How well do first-principles methods describe double perovskite La2MgIrO6?

### Curie-Weiss temperature
| source | value | notes |
|---|---|---|
| DFT-r2SCAN | 31 K | calculated |
| expt. | -19 K | from the magnetic susceptibility, on a polycrystal |